DFT results

NiAs-type PbPt by PBE → volume 23 Å3/atom; vs observed: volume = 21.49 Å³/atom (diffraction)
MnIr (P4/mmm), -2.4% isotropic strain within the (001) plane by LDA → volume 12 Å3/atom; vs observed: unstrained MnIr (P4/mmm): volume = 13.53 Å³/atom (diffraction)
Ta2CuLaO7 (I-4m2) by PBEsol → volume 13 Å3/atom
CuAsF4 (Cmmm), at 6 GPa by PBE → volume 13 Å3/atom
2H-SiC (P6_3mc), input structure: wurtzite (B4) by GFN1-xTB (tight binding) → volume 11 Å3/atom; vs observed: volume = 10.34 Å³/atom (diffraction)
Ti3SrBa2O9 (Cmmm), P = 5 GPa by PBEsol → volume 12 Å3/atom
InAlAsBi (R3m) by r²SCAN+D3(BJ) → volume 30 Å3/atom
TaGa (P6_3/mmc) by PBE → volume 23 Å3/atom
Na2TaNbO6 (Pm) by MACE-MPA-0 (machine-learned potential) → volume 13 Å3/atom
ZrPbO3 (Cmcm), +0.8% [100] uniaxial strain by PBEsol → volume 14 Å3/atom; vs observed: unstrained ZrPbO3 (Pbam): volume = 14.27 Å³/atom (100 K, diffraction)
simple cubic Bi (Pm-3m) by LDA → volume 33 Å3/atom; vs observed: Bi (R-3m): volume = 35.38 Å³/atom (diffraction)
D03 GaFe3 by PBE → volume 12 Å3/atom; vs observed: GaFe3 (Pm-3m): volume = 12.45 Å³/atom (diffraction)
CSn3 (P-4m2) by PET-OMat-S (machine-learned potential) → volume 25 Å3/atom
Mg3PAs (Pmm2), -1.5% isotropic strain within the (010) plane by PBEsol → volume 22 Å3/atom
TiSiS4 (P-4m2) by PBE+D3(BJ) → volume 22 Å3/atom
AlGa5N6 (Cm), -3.6% [010] uniaxial strain by PBE → volume 11 Å3/atom
Ni4SiGeO8 (F-43m) by PBE → volume 10 Å3/atom
Co3RuSi8 (Cmmm), P = 5 GPa by PET-OMat-S (machine-learned potential) → volume 13 Å3/atom
CsKH6PbO6 (R3) by r2SCAN → volume 12 Å3/atom
RbCs2AsBr6 (Fm-3m), +1% isotropic strain within the (001) plane by PBEsol → volume 40 Å3/atom
ZnMgO2 (R3m), -1.2% [11-20] uniaxial strain by PBE → volume 12 Å3/atom
GeSnSTe (P4/mmm) by PBE → volume 27 Å3/atom
rock-salt LiCl by r2SCAN → volume 16 Å3/atom; vs observed: volume = 17.00 Å³/atom (diffraction)
MoN (P6_3/mmc), -3% [0001] uniaxial strain by PBE → volume 10 Å3/atom; vs observed: unstrained MoN (P63mc): volume = 10.01 Å³/atom (diffraction)
orthorhombic TiCaO3, +0.5% [001] uniaxial strain by rigid-ion Morse (force field) → volume 11 Å3/atom; vs observed: unstrained TiCaO3 (Pnma): volume = 11.17 Å³/atom (diffraction)
Pd2GeBi (Cm), -1% [100] uniaxial strain by PBE → volume 19 Å3/atom
β-GaN, +2.4% [001] uniaxial strain by GFN1-xTB (tight binding) → volume 13 Å3/atom; vs observed: unstrained GaN (P63mc): volume = 11.52 Å³/atom (diffraction)
Zr2PbBaO6 (Cmcm) by MACE-MPA-0 (machine-learned potential) → volume 15 Å3/atom
Co3Fe13 (P4/mmm), +1.5% isotropic strain within the (001) plane by SevenNet-0 (machine-learned potential) → volume 12 Å3/atom
HgNa2GeO4 (Pmm2), P = 4.5 GPa by PBEsol → volume 11 Å3/atom
VHfCr4C4 (C2/m) by PET-OMat-S (machine-learned potential) → volume 10 Å3/atom
thortveitite-type Mg2As2O7 (C2/m), +1% [100] uniaxial strain by PET-OMat-S (machine-learned potential) → volume 12 Å3/atom; vs observed: unstrained Mg2As2O7 (C2/m): volume = 11.77 Å³/atom (diffraction)